We ran r2SCAN on TlPb2SbTe4 in Cmmm and found that its energy of formation is -0.38 eV per atom. We ran r²SCAN+rVV10 on PdB2S4 in P42/mnm and found that its net moment is 0.00 μB per atom. We ran r²SCAN+rVV10 on Rb2ScSbS4 in R-3m and found that its energy of formation is -1.39 eV per atom. We ran r2SCAN on K2CrIr3P4 in C222 and found that its net moment is 0.00 μB per atom. When AlF3 in Pm-3m (no spin) is calculated with PBE, the bulk modulus is 121 GPa. As measured, AlF3 (R-3c) has a bulk modulus of 53.06 GPa (powder, 295 K, diamond-anvil X-ray diffraction). We ran r2SCAN on Ta4FeP in I422 and found that its net moment is 0.00 μB per atom. We ran PBE on MnNi5Pd2 in Immm and found that its density is 9.38 g/cm³, its energy above competing phases is 86 meV/atom, its cohesive energy is 4.40 eV/atom and its states at Fermi level is 1.06 per eV per atom. We ran r²SCAN+rVV10 on NiZrI6 in R3 and found that its volume is 36.0 Å³ per atom. We ran PBE on LiSi2N3 in Cc and found that its volume is 9.7 Å³ per atom. We ran r2SCAN on Be2B2O5 in Ccc2 and found that its density is 2.95 g/cm³ and its cohesive energy is 6.49 eV/atom. We ran r2SCAN on Mo13Fe3Pt16 in Cmmm and found that its volume is 15.0 Å³ per atom. We ran r²SCAN+rVV10 on ThS2O7(SO4) in C2 and found that its density is 4.29 g/cm³, its energy above competing phases is 18 meV/atom and its cohesive energy is 5.10 eV/atom.